Measurements on MoN (P63mc) find a volume of 10.01 Å³/atom (diffraction).
Task: estimate the GGA-PBE result for B1-MoN.
Answer: volume per atom 10.2 Å³/atom

Q: What does GGA-PBE give for cubic perovskite BaMoO3 [Pm-3m]?
A: The volume per atom is 13.4 Å³/atom.

Task: estimate the rigid-ion Morse (force field) result for ordered Mg0.2Zn0.8O [R3m, #160] (-2.25% biaxial strain in the (0001) plane).
Answer: volume per atom 11.4 Å³/atom

Task: estimate the WC result for ordered Mg0.5Zn0.5O [R-3m, #166].
Answer: volume per atom 9.5 Å³/atom

Task: estimate the EAM (force field) result for W3Re intermetallic [P2/m, #10] (-1% biaxial strain in the (001) plane).
Answer: volume per atom 14.9 Å³/atom

Measurements on CdSe (P63mc) find a volume of 28.05 Å³/atom (diffraction).
Task: estimate the LDA result for zinc-blende CdSe.
Answer: volume per atom 27.5 Å³/atom

Experiment gives CuS (P63/mmc) a volume of 17.01 Å³/atom (diffraction).
Q: What does r²SCAN+D3(BJ) give for copper sulfide (CuS) [Fm-3m, #225]?
A: The volume per atom is 14.0 Å³/atom.

Task: estimate the GGA-PBEsol result for barium strontium hafnium oxide (BaSrHf2O6) [P4/mmm, #123] (+1% uniaxial strain along [110]).
Answer: volume per atom 14.1 Å³/atom

Task: estimate the PET-OMat-S (machine-learned potential) result for ordered ZnS0.8Se0.2 [R3m, #160] (at 6 GPa).
Answer: volume per atom 19.3 Å³/atom

Task: estimate the r²SCAN result for TaSiCSn [Pmm2, #25] (at 5 GPa).
Answer: volume per atom 16.3 Å³/atom

Q: What does GGA-PBEsol give for aluminum oxide (Al4O5) [Cmcm, #63] (at 7.5 GPa)?
A: The volume per atom is 9.8 Å³/atom.

Task: estimate the MACE-MPA-0 (machine-learned potential) result for CrW3N4 [R-3m] (remark: doubtful: it relaxed to a cell whose proportions differ from the given one's by over 8%).
Answer: volume per atom 9.7 Å³/atom